Computed values

When rhombohedral CaZnO₂ in R3m (R3m chemical order, 38% hetero-pairs) is calculated with rigid-ion Morse (force field), the volume is 11.3 Å³ per atom.
When orthorhombic Li₄V₃Co₃O₁₂ in F222 is calculated with PBE+U, the volume is 9.6 Å³ per atom.
When monoclinic LuGa₂AlO₆ in Cm (-1.5% biaxial strain parallel to (001)) is calculated with DFT (PBE), the volume is 11.4 Å³ per atom.
We ran DFT (PBEsol) on MgZn5O6 in C222 (+1.5% uniaxial strain along [001]) and found that its volume is 11.9 Å³ per atom.
When tetragonal Pb₃Zr₂Te₇ in I4/mmm is calculated with DFT-LDA, the volume is 32.1 Å³ per atom.
We ran r2SCAN meta-GGA on spinel TiS₂ and found that its volume is 19.7 Å³ per atom. Experiment gives TiS2 (C2/m) a volume of 39.12 Å³/atom (diffraction).
We ran PET-OMAD-S (machine-learned potential) on tetragonal InTlSe₂ in I4/mcm (+1.5% biaxial strain parallel to (001)) and found that its volume is 26.6 Å³ per atom. Measurements on unstrained InTlSe2 (I4/mcm) find a volume of 27.90 Å³/atom (diffraction).
We ran DFT-LDA on orthorhombic MnFe₃Ge₈ in C222 (-2% [010] uniaxial strain) and found that its volume is 13.3 Å³ per atom.
We ran r2SCAN meta-GGA on hexagonal TiAg in P6̄m2 and found that its volume is 17.0 Å³ per atom. In the lab, TiAg (P4/mmm) shows a volume of 17.17 Å³/atom (diffraction).
We ran PET-OMAD-S (machine-learned potential) on Cu6TaNbSe8 in P-42m and found that its volume is 21.8 Å³ per atom.
We ran MACE-MPA-0 (machine-learned potential) on trigonal Sn₇Ge₃C₂ in P3m1 and found that its volume is 27.7 Å³ per atom.
We ran DFT-LDA on CuHfN2 in P3m1 (-3% uniaxial strain along [0001]) and found that its volume is 11.0 Å³ per atom.
We ran RPBE on cubic PtIn₂ in Fm3̄m and found that its volume is 23.1 Å³ per atom. When it is measured, the volume is 21.48 Å³/atom (diffraction).
When B2 NiAl in Pm-3m (+3.6% uniaxial strain along [001]) is calculated with DFT (PBEsol), the volume is 11.8 Å³ per atom. Measurements on unstrained NiAl (Pm-3m) find a volume of 11.96 Å³/atom (diffraction).
We ran MACE-MPA-0 (machine-learned potential) on trigonal ZnCdSe₂ in P3m1 and found that its volume is 26.9 Å³ per atom.
When monoclinic Sc₈AlInN₁₀ in P2/m (+3% biaxial strain parallel to (001)) is calculated with PET-MAD-S 1.6 (machine-learned potential), the volume is 11.6 Å³ per atom.